{"formula": "CaAu2Al", "sg": "R-3m, No. 166", "xc": "r2SCAN meta-GGA", "volume [Å³ per atom]": 22}
{"formula": "InSn", "sg": "P4/mmm, No. 123", "case": "-2% uniaxial strain along [100]", "xc": "GGA-PBEsol", "remark": "doubtful: the k-mesh, or the interpolation on it, may be too coarse", "volume [Å³ per atom]": 26}
{"formula": "4H-silver", "sg": "P6_3/mmc, No. 194", "case": "-1.2% uniaxial strain along [11-20]", "xc": "HSE06 hybrid DFT", "volume [Å³ per atom]": 18, "experimental value": "unstrained Ag (P63/mmc): volume = 18.04 Å³/atom (diffraction)"}
{"formula": "SrPdMnSi2", "sg": "F222", "xc": "HISS", "remark": "doubtful", "volume [Å³ per atom]": 19}
{"formula": "Ti6PdAu", "sg": "Pm-3, No. 200", "xc": "GGA-PBEsol", "volume [Å³ per atom]": 16}
{"formula": "HfZr2Se6", "sg": "R-3, No. 148", "xc": "r2SCAN+D3(BJ)", "volume [Å³ per atom]": 25}
{"formula": "Sc4Au3Al", "sg": "R-3m, No. 166", "case": "at 3 GPa", "xc": "GGA-PBEsol", "volume [Å³ per atom]": 18}
{"formula": "HgInGaTe4", "sg": "I-4, No. 82", "xc": "PET-OMat-S (machine-learned potential)", "volume [Å³ per atom]": 35}
{"formula": "Cr3N", "sg": "P6_322, No. 182", "xc": "DFT-LDA", "volume [Å³ per atom]": 10}
{"formula": "WPt5", "sg": "P4/mmm, No. 123", "xc": "GGA-PBEsol", "volume [Å³ per atom]": 15}
{"formula": "LaThN2I", "sg": "P2_1/m, No. 11", "case": "at 2 GPa", "xc": "GGA-PBEsol", "volume [Å³ per atom]": 24}
{"formula": "In2AlNAs2", "sg": "I-4m2", "case": "-0.5% biaxial strain in the (001) plane", "xc": "r2SCAN meta-GGA", "volume [Å³ per atom]": 22}
{"formula": "ordered AlP0.25As0.75", "sg": "I-42m, No. 121", "xc": "PET-OMAD-S (machine-learned potential)", "volume [Å³ per atom]": 22}
{"formula": "fergusonite lutetium niobate", "sg": "C2/c, No. 15", "xc": "MACE-MPA-0 (machine-learned potential)", "volume [Å³ per atom]": 12}
{"formula": "β-zinc molybdate", "xc": "vdW-DF3-opt2", "volume [Å³ per atom]": 11, "experimental value": "ZnMoO4 (P-1): volume = 14.27 Å³/atom (diffraction)"}
{"formula": "ordered AlAs0.2Sb0.8", "sg": "R3m, No. 160", "xc": "HSEsol", "volume [Å³ per atom]": 27}
{"formula": "barium nickelate", "sg": "P6_3mc, No. 186", "xc": "r2SCAN meta-GGA", "remark": "doubtful", "volume [Å³ per atom]": 13, "experimental value": "volume = 13.20 Å³/atom (diffraction)"}
{"formula": "Nb4RuAlN2", "sg": "P-6m2, No. 187", "xc": "GGA-PBEsol", "volume [Å³ per atom]": 14}
{"formula": "Ga4B2N4AsP", "sg": "Cm, No. 8", "xc": "SCAN+rVV10", "volume [Å³ per atom]": 12}
{"formula": "InGaS3", "sg": "Cmc2_1, No. 36", "case": "-1% uniaxial strain along [100]", "xc": "rVV10", "volume [Å³ per atom]": 23}
{"formula": "Ga6N2P2SbAs", "sg": "P1, No. 1", "xc": "HSE06 hybrid DFT", "volume [Å³ per atom]": 18}
{"formula": "LiGaSTe", "sg": "Cc, No. 9", "xc": "MACE-MPA-0+D3(BJ) (machine-learned potential)", "volume [Å³ per atom]": 24}
{"formula": "W2MoAl", "sg": "Ama2, No. 40", "xc": "AM05", "volume [Å³ per atom]": 15}
{"formula": "Ni2Ga", "sg": "I4/mcm", "case": "at 8 GPa", "xc": "CHGNet 0.3.0 (machine-learned potential)", "volume [Å³ per atom]": 12}